DFT results

1. Li3Ba3Lu2BiO9 in C2221, (110) surface: G₀W₀@r²SCAN, with the vacuum from r²SCAN ionization energy (G0W0) 4.06 eV, depth of the G0W0 quasiparticle conduction band edge below the vacuum level -0.07 eV
2. Cs3BiO in Cm: DFT-HSE06 calculated energy band gap 1.28 eV
3. Au7Ag4Pd in P-3m1, No. 164: DFT-r2SCAN magnetization M 0.00 μ_B/atom
4. Nb14Ba4O23 in Cmmm, No. 65: DFT-r2SCAN volume 13.2 Å3/atom [measured: volume 13.10 Å³/atom (diffraction)]
5. IrSi in P2_13, No. 198: DFT-HSE06 calculated energy band gap 0.00 eV
6. (101) Sn3Ac surface in I4/mmm, No. 139: DFT-r2SCAN work function 4.04 eV
7. CuBaP in Pnma, No. 62: DD-r²SCANH with spin-orbit coupling calculated energy band gap 1.65 eV
8. (510) CaO surface in I4/m, No. 87: DFT-r2SCAN surface energy γ 0.67 J m-2 [measured: CaO (Fm-3m): mean surface energy 1.37 J/m² (powder, 296 K, surface enthalpy from heat of solution, heat of dissolution)]